Computed values

## pyrochlore Nd$_2$Ir$_2$O$_7$, +4.5% (001) biaxial strain
SevenNet-l3i5 (machine-learned potential) results
volume: 13.6 Å³/atom

## WFe in No. 65
MACE-MPA-0 (machine-learned potential) results
volume: 13.5 Å³/atom

## α-GeSe in No. 62
LDA results
volume: 21.4 Å³/atom
experiment: volume = 22.57 Å³/atom (diffraction)

## alpha-MgCl2 in R-3m
LDA results
volume: 20.9 Å³/atom
experiment: volume = 21.88 Å³/atom (diffraction)

## Ga$_5$PAs$_3$Sb in No. 160
GFN1-xTB (tight binding) results
volume: 24.7 Å³/atom

## CoNiTi$_2$O$_6$ in No. 146, uniaxial strain ε = +1% along [0001]
PBEsol results
volume: 9.9 Å³/atom

## Fe$_3$CoB$_4$ in No. 44
PBEsol results
volume: 7.8 Å³/atom

## hcp Cr
PBE results
volume: 11.9 Å³/atom
experiment: Cr (Im-3m): volume = 11.99 Å³/atom (diffraction)

## Cs2AuGaCl6 in Fm-3m
PBE results
volume: 28.2 Å³/atom

## ZrPt$_6$Si$_6$ in No. 191
BLYP results
volume: 17.0 Å³/atom

## Au$_2$SrSnO$_4$ in No. 164, +1.2% (10$\bar{1}$0) biaxial strain
SevenNet-l3i5 (machine-learned potential) results
volume: 18.0 Å³/atom

## Sc$_2$Mg in No. 194
PBEsol results
volume: 23.3 Å³/atom